compound	symmetry	case	functional	result	expt.
cubic cesium calcium chloride	-	-	BLYP	calculated bandgap 5.19 eV	-
Tl	P63/mmc	-	r2SCAN	aggregate shear modulus 5.73 GPa; polycrystalline Young's modulus E 16.2 GPa; polycrystalline Poisson's ratio ν 0.417; second-order elastic constant C<sub>11</sub> 37.1 GPa; second-order elastic constant C<sub>12</sub> 30.6 GPa; second-order elastic constant C<sub>13</sub> 26.8 GPa	shear modulus 2.71 GPa, Young's modulus 7.9 GPa (293 K, low reliability), Poisson's ratio 0.45 (polycrystal, 295 K), C11 40.8 GPa (single crystal, 300 K, ultrasonic pulse-echo), C12 36.6 GPa (hexagonal, single crystal, 298 K), C13 29 GPa (hexagonal, single crystal, 298 K, adiabatic)
tetragonal Sr<sub>2</sub>ZnSn<sub>2</sub>OS<sub>6</sub>	P-42<sub>1</sub>m, tetragonal	at the r²SCAN equilibrium geometry	HSE06 with spin-orbit coupling	calculated E<sub>g</sub> (direct) 3.12 eV	band gap 3.52 eV (tetragonal)
Sb2O3	Fd-3m	-	vdW-DF3-opt2	unit-cell parameter a 11.134 Å	a = 11.14 Å (senarmontite)
cubic BST50	Fm-3m, cubic	at the r²SCAN equilibrium geometry	HSE06 with spin-orbit coupling	calculated E<sub>g</sub> (direct) 3.26 eV	BaSrTi2O6 (alloy, Pm-3m): smallest direct gap 3.96 eV (film, optical transmittance)
kagome metal CsTi<sub>3</sub>Bi<sub>5</sub>	-	-	LDA	second-order elastic constant C<sub>33</sub> 26.5 GPa; second-order elastic constant C<sub>44</sub> 12.7 GPa; second-order elastic constant C<sub>66</sub> 26.6 GPa	-
rock salt yttrium nitride	Fm-3m, cubic	at the r²SCAN equilibrium geometry	mBJ	calculated bandgap 1.13 eV	band gap 1.5 eV
defect chalcopyrite HgIn<sub>2</sub>Te<sub>4</sub>	-	-	B3LYP	ΔH<sub>f</sub> -0.42 eV/atom	-